{"formula": "NaBiAsBr", "sg": "R3m, rhombohedral", "case": "free-standing 2D crystal, 2 layers", "xc": "DFT-r2SCAN", "calculated E_gap [eV]": 0.00}
{"formula": "YScInN3", "sg": "C2/m", "xc": "PET-OMat-S (machine-learned potential)", "compression modulus [GPa]": 161}
{"formula": "AlCu", "sg": "R3̄m, rhombohedral", "xc": "EAM (force field)", "volume per atom [Å3/atom]": 13.0, "measured": "AlCu (C2/m): volume 14.03 Å³/atom (diffraction)"}
{"formula": "ordered Sn₀.₅Ge₀.₅Se", "sg": "Pmc2₁, orthorhombic", "case": "free-standing 2D crystal, 3 layers", "xc": "HSE06@PBE", "remark": "doubtful", "electron affinity χ [eV]": 4.14}
{"formula": "Cu₂Sb", "sg": "P4/nmm, tetragonal", "case": "neutral N interstitial (Nᵢ), 24-atom cell, Sb-rich", "xc": "DFT-r2SCAN", "remark": "doubtful: it includes the strain energy of another functional's geometry", "E_form [eV]": 2.54}
{"formula": "ordered Sc₀.₂₅Ga₀.₂₅Al₀.₅N", "sg": "Pm, monoclinic", "case": "neutral Al monovacancy (V_Al) (site 2 of 2), 32-atom cell", "xc": "r2SCAN+D3(BJ)-ATM", "calculated largest gap near EF [eV]": 2.370, "calculated gap between the highest occupied and lowest unoccupied levels [eV]": 0.794}
{"formula": "wurtzite InAs", "sg": "P63mc", "case": "neutral In vacancy, under -3% of biaxial strain in the (0001) plane, 36-atom cell, In-rich", "xc": "PET-MAD-S 1.6 (machine-learned potential)", "E_form [eV]": 3.72}
{"formula": "SbSeBr", "sg": "Pnma, orthorhombic", "case": "neutral Sb monovacancy (V_Sb), 24-atom cell", "xc": "DFT (LDA)", "remark": "doubtful", "calculated largest gap near EF [eV]": 0.349, "measured": "undoped SbSeBr (SbSI type, Pnma): band gap 1.84 eV"}
{"formula": "ordered Hf₀.₅Ti₀.₅O₂", "sg": "C2, monoclinic", "xc": "HSEsol", "calculated Eg^dir [eV]": 4.308}
{"formula": "In2PSb", "sg": "P3m1", "case": "neutral Sb-on-P antisite, 36-atom cell, from the pure elements", "xc": "PET-OMat-S+D3(BJ) (machine-learned potential)", "E_form [eV]": 0.11}
{"formula": "PbSnSTe", "sg": "R3m, rhombohedral", "case": "(112̄0) surface, 8.6 Å film", "xc": "PW91", "remark": "doubtful: it includes the strain energy of another functional's geometry", "E_surf [J m⁻²]": 0.19}
{"formula": "InGaZnO₄", "sg": "R3m, rhombohedral", "xc": "DFT-PBEsol", "E_form [eV per atom]": -1.73}
{"formula": "ordered Hf₀.₅Ti₀.₅SeTe", "sg": "P2/m, monoclinic", "case": "free-standing 2D crystal, 2 layers", "xc": "DFT (LDA)", "work function Φ [eV]": 5.23}
{"formula": "LiRuGa₂", "sg": "Fm3̄m, cubic", "case": "(110) surface, 8.6 Å film", "xc": "DFT-PBE", "D(E) averaged from about 0.2 eV below to about 0.2 eV above EF [states/eV per atom]": 0.389}
{"formula": "β-Sn3N4", "sg": "P63/m", "case": "(0001) surface, 6.9 Å film", "xc": "DFT-PBE", "IP [eV]": 5.80, "measured": "Sn3N4 (Fd-3m): ionisation energy 5.9 eV (film)"}
{"formula": "MgCd₄HgS₆", "sg": "Cm, monoclinic", "xc": "DFT-PBEsol", "E_form [eV per atom]": -0.68}